Simulation summary

[DFT-r2SCAN] Hf5Si3 in P6_3/mcm: magnetization M = 0.00 μB/atom
[r²SCAN0] yttrium tungstate in P4_2/ncm: calculated E_g = 6.97 eV
[DFT-HSE06] B1 magnesium selenide: calculated smallest direct gap = 3.61 eV [experiment: MgSe (zinc blende, F-43m): band gap = 4.05 eV (300 K)]
[DFT-HSE06] Na3In2Hf4N8F in P3m1: lattice thermal conductivity along the a axis at 300 K from the Boltzmann transport equation with HSE06 = 13.63 W m⁻¹ K⁻¹, lattice thermal conductivity along the b axis at 300 K from the Boltzmann transport equation with HSE06 = 13.63 W m⁻¹ K⁻¹, component of the lattice thermal conductivity tensor along c at 300 K (DFT-HSE06, BTE) = 1.87 W m⁻¹ K⁻¹, κ-weighted median phonon MFP (HSE06, BTE, 300 K) = 18.6 nm, mean lattice contribution to the thermal conductivity at 300 K with all elements monoisotopic (Boltzmann equation, HSE06) = 9.77 W m⁻¹ K⁻¹, relative weight of the four-phonon channel in the scattering of phonons that carry heat, from HSE06-based Boltzmann transport at 300 K = 9.8 %
[DFT-r2SCAN] Be6PN3 in Ia-3: r2SCAN electronic dielectric constant = 6.04
[r²SCANh] RaLaGaTiO6 in R3: calculated E_g = 4.27 eV
[DFT-r2SCAN] Co2AlB2 in Cmmm: modulus of rigidity = 118 GPa, tensile modulus = 303 GPa
[DFT-HSE06] tetragonal strontium molybdate(VI): mean atomic volume = 14.8 Å^3/atom [experiment: volume = 14.71 Å³/atom (diffraction)]